DFT results

[WC] Na2TcF6 (P-3m1): volume per atom = 12.6 Å^3/atom
[PBEsol] HfLi4Zn (F-43m): volume per atom = 15.5 Å^3/atom
[HISS] Zr3Pd (Pm-3n): volume per atom = 20.5 Å^3/atom
[r²SCAN+rVV10] K2CdSiTe4 (Fmm2): volume per atom = 32.2 Å^3/atom
[r²SCAN+D3(BJ)] CF4 (C2/c) (remark: doubtful): volume per atom = 12.6 Å^3/atom [experimental value: volume = 13.32 Å³/atom (diffraction)]
[HSE06] LaNi2Ga (P63/mmc): volume per atom = 18.2 Å^3/atom
[PBEsol] AgBGe4N4 (P-43m): volume per atom = 29.8 Å^3/atom
[r²SCAN] YAg2Al2 (I4/mmm): volume per atom = 20.0 Å^3/atom
[rVV10] C9H7As3 (P-1): volume per atom = 13.6 Å^3/atom
[r²SCAN] RhCo6 (C2/m): volume per atom = 11.4 Å^3/atom
[PBEsol] RuIr2AgCu4 (R-3m): volume per atom = 12.9 Å^3/atom
[PBEsol] Ni5Cu7 (P3m1): volume per atom = 10.9 Å^3/atom